First-principles data

| crystal | space group | system | functional | result | experimental value |
|---|---|---|---|---|---|
| ordered Zr0.5Ti0.5O2 | Pmma | biaxially strained by -4.5% in the (001) plane | GW (G0W0@PBE) | calculated direct band gap 4.334 eV | unstrained Zr0.5Ti0.5O2 (alloy, Pbcn): band gap 3.65 eV (diffuse reflectance at room temperature) |
| Al3P2As | P3m1 | +0.75% [1-100] uniaxial strain | PBE0@PBE | calculated band gap 2.9 eV | - |